First-principles data

crystal & symmetry & case & experiment & functional & remark & cell volume per atom [Å³/atom] \\
\hline
AlBN2 & R3m, rhombohedral & -1% (0001) biaxial strain & - & TPSS & - & 8 \\
HfZr2Ni3 & Amm2, orthorhombic & +3.6% axial strain in the [100] direction & - & PET-OMat-S (machine-learned potential) & - & 17 \\
NiRu3Si8 & Pm-3m, cubic & - & - & PBE & - & 15 \\
Al2AgCu & P-6m2 & - & - & PBEsol & - & 15 \\
KCdSb & P4/nmm & +1% biaxial strain in the (001) plane & - & PBEsol & - & 32 \\
In2GaSb3 & I-4m2, tetragonal & +2% (001) biaxial strain & - & PBE & - & 35 \\
cadmium germanium nitride & P3m1, trigonal & - & - & MACE-MPA-0 (machine-learned potential) & - & 14 \\
ThRu2Ge2 & I4/mmm, tetragonal & - & - & LDA & - & 18 \\
Ga4As3P & Cm & - & - & PET-MAD-S 1.6 (machine-learned potential) & - & 22 \\
FeCoB2 & Pmn21, orthorhombic & - & - & MACE-MPA-0 (machine-learned potential) & - & 8 \\
Mg2BiVN4 & I-4m2 & - & - & PBE & - & 12 \\
BaPr2Mn2O7 & Cmcm, orthorhombic & - & - & PBE+U & - & 14 \\
NiAs-type titanium monosulfide & - & +3% axial strain in the [11-20] direction & unstrained TiS (P63/mmc): volume = 15.18 Å³/atom (diffraction) & SevenNet-0 (machine-learned potential) & - & 15 \\
Mo2Re2SSe7 & P3m1, trigonal & under 4 GPa & - & r2SCAN+D3(BJ) & - & 19 \\
Ta5W2C7 & R-3m, rhombohedral & under 2.5 GPa & - & r2SCAN & - & 11 \\
hausmannite (manganese(II,III) oxide) & - & -0.75% axial strain in the [001] direction & unstrained Mn3O4 (I41/amd): volume = 11.22 Å³/atom (diffraction) & MACE-MPA-0 (machine-learned potential) & not the ground state & 12 \\
In3Al3PAs5 & P3m1, trigonal & +3% (0001) biaxial strain & - & PET-OMAD-S (machine-learned potential) & - & 26 \\
wurtzite cadmium sulfide & - & - & volume = 25.12 Å³/atom (diffraction) & PBE & - & 26 \\
calcium stannate & R3m, rhombohedral & under 8 GPa & CaSnO3 (Pm-3m) at ambient pressure: volume = 10.97 Å³/atom (diffraction) & LDA & - & 12 \\
silica & P6322, hexagonal & +1.5% (11-20) biaxial strain & unstrained SiO2 (P3121): volume = 12.58 Å³/atom (diffraction) & CHGNet 0.3.0 (machine-learned potential) & - & 17 \\
K2AuF4 & C2/m & started as P2/c & - & SevenNet-0 (machine-learned potential) & - & 19 \\
TaTiV2O8 & Cm & -1% biaxial strain in the (001) plane & - & PBEsol & - & 12 \\
GeSc2Se2Te2 & Imm2, orthorhombic & - & - & LDA & - & 25 \\
Sr2CrN3 & P-1, triclinic & under 3 GPa & Sr2CrN3 (P-1) at ambient pressure: volume = 15.60 Å³/atom (173 K, diffraction) & PET-OMat-S (machine-learned potential) & - & 15 \\
lead metastannate & P4mm, tetragonal & - & PbSnO3 (Fd-3m): volume = 15.39 Å³/atom (diffraction) & LDA & - & 13 \\
KTi2CP & P4mm & -0.75% biaxial strain in the (110) plane & - & MACE-MPA-0 (machine-learned potential) & - & 21 \\
AgNiPCl & R3m, rhombohedral & - & - & PBEsol & - & 16 \\
NbMoN2 & P-3m1, trigonal & under 5 GPa & - & PBEsol & - & 10 \\
ZrSi5N8 & I-4, tetragonal & - & - & PET-OMat-S (machine-learned potential) & - & 11 \\
PZT 50/50 & I4mm, tetragonal & - & - & PBE & - & 14 \\
Co4NiGe & P-6m2 & at 2.5 GPa & - & PBEsol & - & 11 \\
NbSiC2 & P-3m1 & - & - & PET-OMAD-S (machine-learned potential) & - & 12 \\